First-principles data

| Crystal | Symmetry | Case | Functional | Volume [Å³/atom] | experiment |
|---|---|---|---|---|---|
| hexagonal close-packed Ti | - | - | revPBE | 18 | volume = 17.66 Å³/atom (diffraction) |
| In2Ga3PAs4 | R3m | - | LDA | 24 | - |
| trigonal W2SeTe3 | No. 156 | uniaxial [11-20] strain of +1.2% | LDA | 23 | - |
| trigonal In2PSb | No. 156 | - | SevenNet-0 (machine-learned potential) | 31 | - |
| orthorhombic PtAg2H2 | No. 71 | - | PET-MAD-S 1.6 (machine-learned potential) | 12 | - |
| L10 FePd | No. 123 | - | PBE | 14 | - |
| trigonal CdHgZn2S4 | No. 156 | biaxially strained by +2% in the (0001) plane | PET-OMAD-S (machine-learned potential) | 23 | - |
| monoclinic SnGe2Si3N8 | No. 12 | uniaxial [100] strain of +2.4% | PET-OMat-S (machine-learned potential) | 10 | - |